compound & symmetry & system & theory & remark & result & measured \\
\hline
ordered Hg0.5Cd0.5S0.75Se0.25 & P3m1 & same cell size and shape as Hg2Zn2S3Se & r2SCANh & - & calculated direct band gap 0.894 eV & - \\
AuLi7O4 & R-3m & at 8 GPa & PBE0@PBE & - & calculated direct band gap 5.327 eV & - \\
CsLiTeO4 & I-4 & - & DFT (PBE) & - & second-order elastic constant C13 13.49 GPa; second-order elastic constant C33 33.22 GPa; second-order elastic constant C44 7.52 GPa & - \\
MgO2 & Pa-3 & - & HSE06@PBE & - & calculated direct band gap 6.696 eV & MgO2 (Pa-3): optical gap = 4.41 eV (nanostructure, UV-Vis absorption) \\
ordered Mg0.5Zn0.5O & Pm & +2% (010) biaxial strain & HSE06@PBE & - & calculated bandgap 3.27 eV & Mg0.5Zn0.5O (alloy, P63mc): band gap = 4.5 eV (film) \\
W2SSeTe2 & P3m1 & +1.5% biaxial strain in the (0001) plane & SevenNet-0+D3(BJ) (machine-learned potential) & without LO-TO splitting & maximum zone-center phonon frequency (no LO-TO splitting) 318 cm-1 & - \\
Mn3Sn & P6_3/mmc & ferromagnetic & RPBE & - & largest single-site spin moment (m_max) 1.650 μ_B & Mn3Sn (P63/mmc): ordered moment = 3 μB (for Mn, by neutron diffraction) \\
Fe4N & Pm-3m & - & LDA (VWN) & - & net spin moment 1.44 Bohr magnetons per atom & saturation moment per atom = 1.78 μB \\
ordered Mg0.25Zn0.75Se0.5Te0.5 & P3m1 & - & DFT (PBEsol) & - & mean atomic volume 26.1 A^3/atom & - \\
MoSeTe & P-6m2 & - & rev-vdW-DF2 & - & second-order elastic constant C33 49.46 GPa; second-order elastic constant C44 18.78 GPa & - \\
Mn2FeNi3 & Cmmm & - & LAK & - & density of states N(E) averaged over approximately EF ± 0.2 eV 0.637 states/eV per atom; spin polarization around the Fermi energy -48.31 %; largest single-site spin moment (m_max) 3.334 μ_B & - \\
HfSSe & P3m1 & - & DFT (LDA) & doubtful: the gap is so narrow that the bands may be inverted & harmonic average of the effective mass of holes over crystal directions 0.243 m₀ & - \\
Ga4Te2SeS & P3m1 & +2.4% biaxial strain in the (0001) plane & PBEsol+D3(BJ) & - & mean atomic volume 25.6 A^3/atom & - \\
VPtSe2Te2 & P2/m & - & rev-vdW-DF2 & - & density of states N(E) averaged over approximately EF ± 0.2 eV 0.592 states/eV per atom; spin polarization around the Fermi energy 45.22 %; largest single-site spin moment (m_max) 1.485 μ_B & - \\
β-Si3N4 & - & - & optB88-vdW & - & calculated bandgap 4.33 eV & Si3N4 (amorphous): band gap = 5.0 eV (298 K) \\
NaAgBr2 & P3m1 & on the lattice of NaAgCl2 & HSE06@PBE & - & calculated bandgap 3.24 eV & - \\